In the lab, bulk ZnSnO3 (R-3) shows a band gap of 3.7 eV (powder, optical absorption). At the PBE0+D3(BJ) level, the (001) surface of ZnSnO3 (C2/m) (22.9 Å film) shows a calculated smallest direct gap of 3.877 eV.

According to PBEsol, a neutral lithium antisite on the cadmium site (Li<sub>Cd</sub>) in intermetallic Li<sub>3</sub>Cd (Fm-3m) (supercell size: 32 atoms) has a density of states within about 0.4 eV of the Fermi level of 0.436 states/eV per atom.

At the PBE+D3(BJ) level, an ultrathin sheet of TiSnSe<sub>4</sub> (titanium tin selenide) (P2/m) (number of layers: 4) shows a cleavage energy of 0.46 J/m2.

According to PBE+D3, the (110) face of rock-salt BrRb (Fm-3m) (19.4 Å slab) (remark: doubtful: it includes the strain energy of another functional's geometry) has a surface energy of 0.39 J/m2.

At the MACE-MPA-0 (machine-learned potential) level, intermetallic Cu<sub>3</sub>Pt (Pm-3m) shows an energy of mixing from Pt and Cu in the Fm-3m structure of -138.8 meV/atom.

At the PBE level, a neutral Li-on-Sr antisite in LiSr3SbO6 (R-3c) (44-atom cell) shows a mean outward shift of the defect site's first shell of neighbours of 0.061 Å and a largest shift of a host atom of 0.174 Å.

According to PBE+D3(BJ), an ultrathin sheet of BiSbSe<sub>2</sub>Te (C2/m) (layer count 1) has a cleavage energy of 0.41 J/m2.

According to PBE, the (100) face of Ag<sub>2</sub>AsClTl<sub>2</sub> (Pmn2<sub>1</sub>) (9.2 Å slab) has a surface energy of 0.16 J/m2.

According to r2SCAN, Al<sub>5</sub>As<sub>4</sub>GaSb<sub>2</sub> (Pmm2) has a volume of 24.9 Å³/atom.

According to r2SCAN, an iodine-for-sulfur substitution (I<sub>S</sub>) (4-fold site) in KCu<sub>4</sub>S<sub>3</sub> (potassium copper sulfide) (P4/mmm) (on 1 of 12 sublattice sites) has a lattice constant a of 3.899 Å, a lattice constant c of 9.502 Å, a mean distance from the doped site to its 4 nearest neighbours of 2.927 Å and a change in volume per atom of 4.507 %.

At the optB88-vdW level, Cs<sub>4</sub>SnPb<sub>3</sub>I<sub>12</sub> (cesium tin lead iodide) (Im-3m) shows a formation energy of -1.35 eV/atom.

At the LDA level, a thin (11-20)-oriented layer of intermetallic HfSn (t ≈ 8 Å, outermost Hf atoms replaced with Rh) shows a density of states within about 0.2 eV of the Fermi level of 0.597 states/eV per atom.

According to WC, the (001) surface of orthorhombic NiGe (Pnma) (8.5 Å film) has a work function of 4.40 eV.

According to PET-MAD-S 1.6 (machine-learned potential), a neutral selenium antisite on the sulfur site (Se<sub>S</sub>) (site 3 of 3) in Nb<sub>2</sub>S<sub>3</sub>Se<sub>5</sub>W<sub>2</sub> (P3m1) (36-atom supercell, referenced to the pure elements) (remark: doubtful: it includes the strain energy of another functional's geometry) has a formation energy of 0.49 eV.

At the PBEsol+D3(BJ) level, In<sub>2</sub>GaP<sub>3</sub> (indium gallium phosphide) (P3m1) shows a calculated widest gap near the Fermi level of 0.529 eV and a calculated gap between filled and empty levels of 0.529 eV.

At the LAK level, a neutral Ti-on-Sn antisite in Ti2CSn MAX phase (P63/mmc) (32-atom cell, from the pure elements) (remark: doubtful: it includes the strain energy of another functional's geometry) shows a formation energy of 0.62 eV.

According to PBE, Ge<sub>3</sub>Hf<sub>2</sub>N<sub>8</sub>Si (Cm) has a mean electron effective mass of 0.18 m_e.

When BN (hexagonal (h-BN), P63/mmc) is measured, the smallest direct gap is 6.45 eV (film, doped, 300 K, photocurrent excitation spectroscopy). At the HSE06 level, an ultrathin sheet of BN (P-6m2) (number of layers: 3) shows a calculated smallest direct gap of 5.923 eV.

At the PET-MAD-S 1.6 (machine-learned potential) level, Mg<sub>2</sub>HgZnTe<sub>4</sub> (magnesium mercury zinc telluride) (R3m) shows a volume of 32.8 Å³/atom.

At the r²SCAN+rVV10 level, a rhenium-for-molybdenum substitution (Re<sub>Mo</sub>) (next to 5 S and 1 Se) in MoS<sub>3</sub>SeW (Cm) (on 1 of 4 sublattice sites) (remark: doubtful: it includes the strain energy of another functional's geometry) shows a substitution energy of 1.93 eV.

According to r²SCAN+SOC, ThCr2Si2-type As<sub>2</sub>LaPd<sub>2</sub> has a density of states within about 0.2 eV of the Fermi level of 0.286 states/eV per atom.

At the PBE+D3(BJ) level, S<sub>2</sub>Sb<sub>4</sub>Se<sub>3</sub>Te (Pm) shows a mean distance from Te to its 3 nearest neighbours of 2.964 Å and a mean distance from S to its 3 nearest neighbours of 2.776 Å.

At the PBE level, neutral copper at an interstitial site (Cu<sub>i</sub>) in C<sub>2</sub>GeSi<sub>2</sub>Sn (P3m1) (supercell size: 24 atoms) shows a density of states within about 0.4 eV of the Fermi level of 0.171 states/eV per atom.

According to r2SCAN, a fluorine-for-oxygen substitution (F<sub>O</sub>) (site 1 of 2) in In<sub>2</sub>O<sub>3</sub> (indium oxide) (Pbcn) (on 1 of 24 sublattice sites) has a lattice constant a of 8.027 Å, a lattice constant b of 5.537 Å, a lattice constant c of 5.636 Å, a mean distance from the doped site to its 4 nearest neighbours of 2.343 Å and a change in volume per atom of 1.472 %.

At the rev-vdW-DF2 level, an aluminum-for-germanium substitution (Al<sub>Ge</sub>) in GeSe<sub>2</sub> (P-3m1) (on 1 of 9 sublattice sites) (remark: doubtful) shows a density of states within about 0.4 eV of the Fermi level of 0.389 states/eV per atom.

At the PBE level, S_N in Ti2MoCN2 (P-6m2, #187) (1 in 8) shows a density of states within about 0.4 eV of the Fermi level of 0.556 states/eV per atom.

At the PBE level, a niobium-for-tungsten substitution (Nb<sub>W</sub>) in C<sub>2</sub>SiW (P6<sub>3</sub>mc) (on 1 of 8 sublattice sites) shows a density of states within about 0.4 eV of the Fermi level of 0.393 states/eV per atom.

According to LDA, the (110) face of RuCoSi<sub>2</sub> (ruthenium cobalt silicide) (P4/mmm) (8.2 Å slab) (remark: doubtful: it includes the strain energy of another functional's geometry) has a surface energy of 1.56 J/m2.

Experimentally, FeCl2 (R-3m) has an ordered moment of 4.4 μB (hexagonal, for Fe, neutron diffraction). According to PBE, FeCl<sub>2</sub> (iron chloride) (R-3m) has a density of states within about 0.2 eV of the Fermi level of 0.758 states/eV per atom, a mean Fermi velocity of 1.642 10⁵ m/s, a spin polarisation near the Fermi level of -100 % and a largest spin moment on one atom of 3.534 μB.

According to MACE-MPA-0 (machine-learned potential), neutral hydrogen at an interstitial site (H<sub>i</sub>) in MoS<sub>2</sub>Te<sub>2</sub>W (P-6m2) (24-atom supercell, referenced to the pure elements) (remark: doubtful: it includes the strain energy of another functional's geometry) has a formation energy of 0.30 eV.

In experiments on OSn (P4/nmm), the volume is 17.46 Å³/atom (diffraction). According to vdW-DF-C09, α-OSn has a volume of 17.7 Å³/atom.

At the PBEsol level, a neutral nitrogen-site vacancy (V<sub>N</sub>) (site 3 of 4) in Ge<sub>2</sub>N<sub>8</sub>Si<sub>3</sub>Sn (C2) (supercell size: 28 atoms) shows a net spin moment of the cell of 0.999 μB and a largest spin moment on one atom of 0.189 μB.